Simulation summary

[DFT-PBEsol] LuRu3Si2 (space group P6/mmm): calculated density = 9.558 g/cc, average nearest-neighbor distance = 2.521 angstrom, length of lattice vector a = 5.441 angstrom, c = 3.620 angstrom, ⟨dNN⟩ (Lu site, 20-fold coordination) = 3.265 angstrom
[DFT-PBEsol] MoMg (space group Pm-3m): calculated density = 6.047 g/cc, average nearest-neighbor distance = 2.778 angstrom, length of lattice vector a = 3.208 angstrom, ⟨dNN⟩ (Mo site, 8-fold coordination) = 2.778 angstrom
[DFT-PBEsol] cubic perovskite silver tantalate, -2% biaxial strain parallel to (001): calculated density = 9.322 g/cc, average nearest-neighbor distance = 2.110 angstrom, shortest Ag–neighbor distance in the first coordination shell = 2.741 angstrom, distance from silver to the furthest atom in its first coordination sphere = 2.783 angstrom, out-of-plane strain normal to (001) = 0.993 % [experiment: unstrained AgTaO3 (perovskite type): density = 9.244 g/cm³ (X-ray cell volume)]
[DFT-PBEsol] monoclinic ordered Ga₀.₅Al₀.₅P (space group Pm), Pm site ordering, fraction of unlike pairs = 56%: calculated density = 3.246 g/cc, average nearest-neighbor distance = 2.360 angstrom, length of lattice vector a = 6.677 angstrom, b lattice parameter = 3.860 angstrom, c = 9.445 angstrom, conventional-cell β = 90.05 °
[DFT-r2SCAN] hexagonal ZnIn₂SiO₆ (space group P6̄m2): calculated density = 5.997 g/cc, average nearest-neighbor distance = 1.899 angstrom, length of lattice vector a = 3.348 angstrom, ⟨dNN⟩ (Si site, 5-fold coordination) = 1.818 angstrom
[DFT-PBEsol] Na6CS (space group P-6m2): calculated density = 1.792 g/cc, average nearest-neighbor distance = 2.640 angstrom, length of lattice vector a = 4.772 angstrom, c = 8.553 angstrom, ⟨dNN⟩ (S site, 11-fold coordination) = 3.073 angstrom
[r2SCAN+rVV10] rock-salt SnS (space group Fm-3m): calculated density = 5.186 g/cc, average nearest-neighbor distance = 2.890 angstrom, length of lattice vector a = 5.780 angstrom, d_min(Sn–any atom) = 2.890 angstrom [experiment: a = 5.8 Å (diffraction); SnS (herzenbergite, Pnma): density = 5.2 g/cm³ (from X-ray cell)]
[DFT-PBEsol] trigonal ZrTaN₂ (space group P3̄m1): calculated density = 10.94 g/cc, average nearest-neighbor distance = 2.236 angstrom, length of lattice vector a = 3.004 angstrom, c = 5.830 angstrom, ⟨dNN⟩ (Zr site, 6-fold coordination) = 2.328 angstrom
[PBE+D3(BJ)] tetragonal CuScF₂Cl₂ (space group P4mm): calculated density = 3.630 g/cc, average nearest-neighbor distance = 2.247 angstrom, length of lattice vector a = 3.536 angstrom, c = 7.955 angstrom, ⟨dNN⟩ (Sc site, 4-fold coordination) = 1.988 angstrom
[DFT-PBEsol] LiNbSe3 (space group P4mm): calculated density = 4.050 g/cc, average nearest-neighbor distance = 2.467 angstrom, length of lattice vector a = 4.877 angstrom, c = 5.805 angstrom, average Se-site bond length (first coordination sphere) = 2.575 angstrom
[DFT-PBE] Cu3Sc2AlO6 (space group C2/m): calculated density = 4.607 g/cc, average nearest-neighbor distance = 1.909 angstrom, length of lattice vector a = 5.423 angstrom, b lattice parameter = 9.400 angstrom, c = 5.990 angstrom, conventional-cell β = 107.7 °
[DFT-PBE] orthorhombic Zn₅S₂SeTe₂ (space group C222): calculated density = 4.941 g/cc, average nearest-neighbor distance = 2.479 angstrom, length of lattice vector a = 5.822 angstrom, b lattice parameter = 28.77 angstrom, c = 5.822 angstrom